Simulation summary

With DFT (r2SCAN), we obtain for Li4Zn(PO4)2 (P21/c) a computed direct gap E_g^dir of 5.53 eV.
Calculations on Tl3LaPu2S6 (C2/m, #12) with hybrid DFT (HSE06) yield a computed direct gap E_g^dir of 2.70 eV.
Calculations on Rb2KPu3O12 (R-3m, #166) with hybrid DFT (HSE06) yield a computed direct gap E_g^dir of 2.56 eV.
Calculations on K2OsO2(OH)4 (I4/mmm, #139) with hybrid DFT (HSE06) yield a computed direct gap E_g^dir of 1.79 eV, a computed E_g^SOC of 1.87 eV and a computed lowest direct bandgap including spin-orbit interaction of 1.97 eV.
Calculations on K2Be5As4 (Cmcm) with hybrid DFT (HSE06) yield a computed direct gap E_g^dir of 2.10 eV and a computed E_g^SOC of 1.76 eV.
Calculations on C24H32N2NiO10 (P-1, #2) with hybrid DFT (HSE06) yield a computed direct gap E_g^dir of 3.58 eV.
Experiment gives CdSb2O6 (P-31m) an optical gap of 3.48 eV (at an unstated temperature, from a diffuse-reflectance Tauc plot, on a powder). With hybrid DFT (HSE06), we obtain for CdSb2O6 (P-31m, #162) a computed direct gap E_g^dir of 3.84 eV, a computed E_g^SOC of 3.53 eV and a computed lowest direct bandgap including spin-orbit interaction of 3.84 eV.
Calculations on PuHCl2 (R3m, #160) with hybrid DFT (HSE06) yield a computed direct gap E_g^dir of 3.14 eV.
With r2SCAN+rVV10, we obtain for Zn3AsAt3 (Pm, #6) a computed direct gap E_g^dir of 1.43 eV, a computed E_g^SOC of 0.80 eV and a computed lowest direct bandgap including spin-orbit interaction of 0.80 eV.
Calculations on zinc dichloride (I-42d, #122) with hybrid DFT (HSE06) yield a computed direct gap E_g^dir of 5.59 eV and a computed E_g^SOC of 5.57 eV.
Calculations on LiTl3F6 (Fm-3m, #225) with hybrid DFT (HSE06) yield a computed direct gap E_g^dir of 4.31 eV, a computed E_g^SOC of 4.26 eV and a computed lowest direct bandgap including spin-orbit interaction of 4.26 eV.
With hybrid DFT (HSE06), we obtain for Ca3UP4 (P2/c, #13) a computed direct gap E_g^dir of 1.62 eV, a computed E_g^SOC of 1.14 eV and a computed lowest direct bandgap including spin-orbit interaction of 1.14 eV.
With hybrid DFT (HSE06), we obtain for C8H6AgN3O2 (P21/c, #14) a computed direct gap E_g^dir of 3.64 eV and a computed E_g^SOC of 3.62 eV.
With hybrid DFT (HSE06), we obtain for CuFeF5 (P-1, #2) a computed direct gap E_g^dir of 5.08 eV.
Calculations on GaC3H7S2 (P-1, #2) with hybrid DFT (HSE06) yield a computed direct gap E_g^dir of 4.68 eV and a computed E_g^SOC of 4.57 eV.
With hybrid DFT (HSE06), we obtain for CaGeF4 (Amm2, #38) a computed direct gap E_g^dir of 6.03 eV and a computed E_g^SOC of 5.19 eV.